Computed values

- C$_6$H$_{15}$Cl$_3$CuN$_2$O (Pna2$_1$), under an applied pressure of 1 GPa: r²SCAN+D3(BJ) cell volume per atom 9 A^3/atom [observed: C6H15Cl3CuN2O (Pna21) at ambient pressure: volume 9.76 Å³/atom (93 K, diffraction)]
- ZrS3 (P21/m), -1.5% uniaxial strain along [001]: PET-OMat-S+D3(BJ) (machine-learned potential) cell volume per atom 20 A^3/atom
- iron palladium boride (FePdB$_2$) (Imma), ↑↓↑↓ spin stacking of (100) planes: r²SCAN theoretical bandgap energy 0.0 eV
- Co-Ir-Al-Cu compound CoIrAl$_2$Cu$_2$ (C2/m): PBEsol+DMFT theoretical bandgap energy 0.0 eV